DFT results

HfNbO6Pb2 in P4/mmm, tetragonal (biaxially strained by +1.5% in the (100) plane) was studied in PBEsol, where its strain-induced change in total energy equals 6.634 meV/atom and its average in-plane normal stress (+ tensile, − compressive) equals 5.374 GPa. Within r²SCAN, ordered InP0.25As0.5Sb0.25 in Cm, monoclinic is found to have a mean atomic volume of 29.4 Å3/atom. ordered In0.4Ga0.6P in C2, monoclinic was studied in PBE+D3, where its mean atomic volume equals 22.9 Å3/atom. Co4Mn3Ni in Amm2, orthorhombic was studied in rSCAN (remark: doubtful: it includes the strain energy of another functional's geometry), where its ΔEf equals 0.37 eV/atom. Li2PdCd in Fm-3m (on the lattice of Li2PdAg) was studied in PBE, where its computed bandgap equals 0.00 eV. MnPdSb in I-4m2, tetragonal was studied in SCAN (remark: not the ground state; doubtful: it includes the strain energy of another functional's geometry), where its ΔEf equals -0.48 eV/atom. Within MS2, ordered Ge0.5Sn0.5C in R3m, rhombohedral is found to have a density of states N(E) averaged over approximately EF ± 0.2 eV of 0.047 states/eV per atom. lithium orthovanadate in Pmn21, orthorhombic (uniaxial [010] strain of +0.8%) was studied in PBE, where its softest optical mode frequency at q = 0 (negative if unstable) equals 141.2 cm-1, its orientationally averaged electronic relative permittivity εr,∞ equals 3.175 and its n_avg (long-wavelength limit, mean over directions) equals 1.782. Within PET-OMAD-S (machine-learned potential), ordered AlP0.5As0.5 in R3m, rhombohedral is found to have a softest optical mode frequency at q = 0 (negative if unstable) of 80.83 cm-1. geikielite (magnesium titanate) in R-3, rhombohedral was studied in LDA (remark: doubtful), where its conduction-band effective mass equals 3.56 m0. KSbSe2 in P2/c, monoclinic (uniaxial [001] strain of +3%) was studied in PBE, where its mean atomic volume equals 35.1 Å3/atom. As measured, unstrained KSbSe2 (P-1) has a volume of 30.48 Å³/atom (diffraction). Within PBEsol, LaScO3 in R3c is found to have a harmonic mean of the directional hole effective masses of 1.066 m0.